We ran CHGNet 0.3.0 (machine-learned potential) on hafnium titanate (HfTiO$_{4}$) in P4/mmm and found that its cell volume per atom is 10.2 A^3/atom.

When Cu$_{2}$InAlO$_{4}$ in P-3m1 ((10-10) biaxial strain, ε = -1%) is calculated with PET-OMAD-S+D3(BJ) (machine-learned potential), the cell volume per atom is 11.4 A^3/atom.

When HfSn$_{2}$GeO$_{8}$ in Pmmm is calculated with DFT-r2SCAN, the cell volume per atom is 11.6 A^3/atom.

When AlB2N3 in P63/mmc (at 6 GPa) is calculated with PBE+D3(BJ), the cell volume per atom is 9.8 A^3/atom.

When MgTe$_{3}$ in P-42$_{1}$m is calculated with PET-OMat-S (machine-learned potential), the cell volume per atom is 35.5 A^3/atom.

We ran DFT-PBEsol on Ca$_{2}$LaNbO$_{6}$ in Pmm2 and found that its cell volume per atom is 16.9 A^3/atom.

We ran DFT-PBE on ZnSiPSb in R3m and found that its cell volume per atom is 23.8 A^3/atom.

We ran DFT-PBE on NiCu in Cmmm and found that its cell volume per atom is 11.4 A^3/atom.

When zinc telluride (ZnTe) in P6$_{2}$22 is calculated with LDA+U+SOC, the cell volume per atom is 24.5 A^3/atom. In the lab, ZnTe (F-43m) shows a volume of 28.22 Å³/atom (diffraction).

When LaZrNO$_{2}$ in Pmma (at 10 GPa) is calculated with SevenNet-l3i5 (machine-learned potential), the cell volume per atom is 14.0 A^3/atom.

We ran MACE-MPA-0 (machine-learned potential) on Pt$_{2}$PdNiSi$_{4}$ in Pm ((001) biaxial strain, ε = +0.75%) and found that its cell volume per atom is 14.4 A^3/atom.

When Ge$_{2}$Sb$_{2}$Se$_{5}$ in Cm is calculated with PET-OMat-S (machine-learned potential), the cell volume per atom is 27.3 A^3/atom.

We ran RPBE on Mg3PSb in P3m1 and found that its cell volume per atom is 24.1 A^3/atom.

We ran DFT-PBE on 2H-carborundum in P6$_{3}$mc and found that its cell volume per atom is 10.5 A^3/atom. Experiment gives SiC (P63mc) a volume of 10.34 Å³/atom (diffraction).

When Bi3AsO7 in P-1 is calculated with SevenNet-0+D3(BJ) (machine-learned potential), the cell volume per atom is 14.1 A^3/atom.

When Zr$_{2}$SbN$_{2}$ in I4/mmm (at 2 GPa) is calculated with PET-OMat-S (machine-learned potential), the cell volume per atom is 17.6 A^3/atom.

We ran DFT-PBE on lithium gallium disulfide (LiGaS$_{2}$) in P3m1 and found that its cell volume per atom is 20.6 A^3/atom. In the lab, LiGaS2 (Pna21) shows a volume of 20.01 Å³/atom (diffraction).

We ran MACE-MPA-0 (machine-learned potential) on cadmium indium selenide (CdIn$_{2}$Se$_{4}$) in I-42m ((001) biaxial strain, ε = -2.4%) and found that its cell volume per atom is 29.9 A^3/atom.

When Bi$_{2}$Al$_{4}$O$_{9}$ in Pbam ((001) biaxial strain, ε = -2.25%) is calculated with PET-OMat-S+D3(BJ) (machine-learned potential), the cell volume per atom is 11.6 A^3/atom. As measured, unstrained Bi2Al4O9 (Pbam) has a volume of 11.90 Å³/atom (diffraction).

We ran MACE-MPA-0 (machine-learned potential) on TiFe6Ge6 in P6/mmm and found that its cell volume per atom is 13.5 A^3/atom. Measurements on TiFe6Ge6 (P6/mmm) find a volume of 13.37 Å³/atom (diffraction).

We ran DFT-PBE on Cs4AgInH8 in Cmmm and found that its cell volume per atom is 27.6 A^3/atom.

When Sc$_{5}$Al$_{3}$N$_{8}$ in C2/m is calculated with PET-OMat-S (machine-learned potential), the cell volume per atom is 10.4 A^3/atom.

We ran PBE+D3(BJ) on Hf$_{3}$Ta$_{2}$Se$_{8}$Te$_{2}$ in P3m1 (at 0.5 GPa) and found that its cell volume per atom is 23.3 A^3/atom.

When InAlSb$_{2}$ in I-42d ((001) biaxial strain, ε = +1%) is calculated with PET-MAD-S 1.6+D3(BJ) (machine-learned potential), the cell volume per atom is 31.8 A^3/atom.